YRh3C (Pm-3m): calculated and measured properties

### Lattice constant a
| source | value | notes |
|---|---|---|
| DFT-PBEsol | 4.122 Å | calculated |
| experiment | 4.126 Å | powder |